Computed values

Crystal  Symmetry  System  Functional  Remark  Result  experiment
orthorhombic yttrium germanide YGe3  Cmcm, orthorhombic  +2% uniaxial strain along [010]  r²SCAN  -  minimum optical phonon frequency ω_min at the Γ point (imaginary modes negative) 61.15 1/cm  -
tetragonal ordered W0.5Mo2.5Nb  I4/mmm, tetragonal  -  WC  -  near-Fermi-level density of states (DOS, window half-width ≈ 0.2 eV) 0.492 states/eV per atom  -
rhombohedral Ga2SbSe  R-3m, rhombohedral  -  PET-OMat-S (machine-learned potential)  -  average volume per atom 22.9 Å^3/atom  -
In2GaAl2N5  I-4m2  -  TPSSh  -  theoretical energy band gap 1.66 eV  -
monoclinic AgSbS  C2/m, monoclinic  -  r²SCAN  -  density 5.869 g/cc; average distance from each atom to its closest neighbor 2.492 Å; unit cell dimension a 7.786 Å; cell parameter along the b axis 4.404 Å; cell parameter along the c axis 8.642 Å; conventional unit-cell parameter β 91.92 deg  -
tetragonal gallium nitride (GaN)  P42/mnm, tetragonal  at 4 GPa  r²SCAN  -  average volume per atom 11.7 Å^3/atom  GaN (P63mc) at ambient pressure: volume = 11.52 Å³/atom (diffraction)
Ba2PbV6O18  C222  -  HISS  doubtful: the cell and its end members may not have kept one structure  energy of mixing ΔE_mix (reference states: BaV2O6 and PbV2O6, both in space group C222) 5.289 meV per atom  -
PdSe2F  C2221  +3% uniaxial strain along [100], other dimensions held  PBEsol  without LO-TO splitting  ω_max(Γ) 307 1/cm  -
Na5H4F  R-3m  -  LDA  -  theoretical energy band gap 3.19 eV  -
Be2HgZnSe4  Cm  +5.4% shear strain between [100] and [010]  r²SCAN  -  average distance from each atom to its closest neighbor 2.309 Å; minimum first-shell distance around Se 2.194 Å; maximum first-shell Se–neighbour separation r_max 2.622 Å  -
Mg2CuAlSe4  I-42m  +1.5% biaxial strain in the (100) plane  HSE06  -  cell parameter along the c axis 11.66 Å; density 3.874 g/cc; average distance from each atom to its closest neighbor 2.461 Å; minimum first-shell distance around Se 2.409 Å; maximum first-shell Se–neighbour separation r_max 2.574 Å; out-of-plane strain normal to (100) -1.963 %  -
monoclinic lanthanum yttrium iron silicide La2YFe3Si6  C2/m, monoclinic  -  LDA  doubtful: it includes the strain energy of another functional's geometry  formation energy -0.73 eV per atom  -
MgCd2HgS2Se2  Pm  -  HSEsol+SOC  -  average volume per atom 25.7 Å^3/atom  -
orthorhombic sodium lithium beryllium sulfide NaLiBeS2  Ima2, orthorhombic  -  PET-OMAD-S (machine-learned potential)  doubtful: the cell and its end members may not have kept one structure  energy of mixing ΔE_mix (reference states: Na2BeS2 and Li2BeS2, both in space group Ibam) 24.99 meV per atom  -
hexagonal cadmium tantalum aluminum boride Cd2TaAlB8  P6/mmm, hexagonal  -  PBEsol  -  minimum optical phonon frequency ω_min at the Γ point (imaginary modes negative) -64.38 1/cm  -
hexagonal scandium iridium boride ScIr3B2  P6/mmm, hexagonal  -  r²SCAN+SOC  -  theoretical energy band gap 0.00 eV  -